Calculated properties

Rb2AcYTe4 (P2/m) | TPSSh | calculated smallest direct gap 2.215 eV
InAlN2 (P3m1), at 4 GPa | PET-OMAD-S (machine-learned potential) | mean atomic volume 12.6 Å3/atom
IrPd2Zn (I4/mmm) | LAK | calculated energy band gap 0.00 eV
Zr2Co (I4/mcm) | PBEsol+DMFT | long-time d-shell moment in the paramagnet (maximum over sites) 0.159 μ_B | max. d-shell μ_inst 1.443 μ_B | effective mass enhancement 1.130
CeHg (Pm-3m) | DFT-HSE06 | calculated energy band gap 0.00 eV
Cd4STe3 (I-42m) | rMS-RPBEl | mean atomic volume 33.1 Å3/atom
In2GaBi3 (Cm) | DFT-r2SCAN | K0 47 GPa
Ru2CuAl9 (P-3m1) | DFT-HSE06 | DOS near EF (about ±0.4 eV) 0.261 states/eV per atom | modulus of rigidity (Hill average) 69.23 GPa | Hill-averaged Young's modulus 178.2 GPa | elastic constant C11 250.3 GPa | elastic constant C12 99.55 GPa | elastic constant C13 86.14 GPa
BaB2PbO6 (R-3), +2% biaxial strain in the (10-10) plane | DFT-PBEsol | energy difference ΔE with respect to the unstrained lattice 4.548 meV/atom | mean in-plane stress σ∥ (positive = tensile) 2.648 GPa
In2Ge2Te7 (Fd-3m) | LAK | DOS near EF (about ±0.4 eV) 0.749 states/eV per atom
NaCdPO4 (sodium cadmium orthophosphate) (I-4), +3% biaxial strain in the (100) plane, other dimensions held | DFT-r2SCAN | energy difference ΔE with respect to the unstrained lattice 9.634 meV/atom | mean in-plane stress σ∥ (positive = tensile) 3.131 GPa
Mn2FeRu (Pmm2), at 4 GPa | r2SCAN+SOC | calculated energy band gap 0.00 eV
Ca2Mn4PbGe3 (Amm2), on the lattice of Ba2Mn4PbGe3 | DFT-r2SCAN (remark: doubtful: it relaxed to a cell whose proportions differ from the given one's by over 8%; without LO-TO splitting) | highest-frequency Γ mode without LO–TO splitting 189 cm-1
Ga6AlAsSb6 (Imm2) | DFT-HSE06 | a-axis length 4.296 Å | lattice parameter b 30.09 Å | cell length c 6.072 Å | mass per unit volume 5.293 g/cc | mean nearest-neighbor separation 2.603 Å | smallest first-neighbour distance of aluminum 2.537 Å
Sr2TeI2 (P-3m1), -1% biaxial strain in the (0001) plane | r2SCAN+D3(BJ) | wavenumber of the lowest-lying optical phonon at the Brillouin zone centre (negative if imaginary) 45.21 cm-1
alpha-quartz silicon(IV) oxide (P3_221), +2.25% shear strain between [1-100] and [0001] | rigid-ion Morse (force field) | wavenumber of the lowest-lying optical phonon at the Brillouin zone centre (negative if imaginary) 164.0 cm-1
CsCP (R3m) | DFT-PBEsol | K0 8 GPa
LiIn2SbTe2 (I-4m2), -1.5% biaxial strain in the (110) plane | DFT-HSE06 (remark: without LO-TO splitting) | highest-frequency Γ mode without LO–TO splitting 330 cm-1
SrPtAs2 (P2/m) | DFT-PBEsol | formation energy from the elements -0.81 eV/atom
ScPt2Zn (I4/mmm), -1.5% uniaxial strain along [100] | DFT-r2SCAN | mean atomic volume 15.6 Å3/atom
BaH2CdO2Cl2 (P3m1) | mBEEF | mean atomic volume 18.6 Å3/atom
C15 NbCr2 (Fd-3m) | AM05 | mean atomic volume 13.4 Å3/atom; vs expt.: volume 14.13 Å³/atom (diffraction)
TaPO5 (P4/nmm), at 20 GPa | DFT-HSE06 | calculated smallest direct gap 6.071 eV
GaAl3P2Sb2 (P-4m2), +2% uniaxial strain along [001] | DSH | calculated smallest direct gap 1.587 eV
SrLaAu2P2 (P-3m1) | DFT-r2SCAN | a-axis length 4.296 Å | cell length c 8.579 Å | mass per unit volume 8.265 g/cc | mean nearest-neighbor separation 2.737 Å | smallest first-neighbour distance of lanthanum 3.207 Å | maximum first-shell bond length around lanthanum 3.270 Å
Ca2Ga2Se5 (P-3m1) | evGW@r2SCAN | calculated smallest direct gap 1.615 eV
RbSnAs (R3m) | HSE12 | calculated energy band gap 1.14 eV
RhAl3 (Pm-3n) | SCAN | formation energy from the elements -0.75 eV/atom
ZrCuGe (P-62m) | MACE-MPA-0 (machine-learned potential) | wavenumber of the lowest-lying optical phonon at the Brillouin zone centre (negative if imaginary) 92.38 cm-1
SnZnSe2 (Pmmn) | rVV10 | wavenumber of the lowest-lying optical phonon at the Brillouin zone centre (negative if imaginary) 13.21 cm-1 | reflectance at 589 nm 48.96 % | n(589 nm) 3.977 | n(193 nm) 1.461 | optical extinction coefficient at a wavelength of 193 nm 1.794
AgAuZnCl4 (I-4) | WC | hole effective mass (harmonic mean over directions) 2.844 m0
C15b MgCu4Sn, +2% biaxial strain in the (001) plane, other dimensions held | DFT-r2SCAN | mean nearest-neighbor separation 2.628 Å | smallest first-neighbour distance of magnesium 2.911 Å | maximum first-shell bond length around magnesium 3.067 Å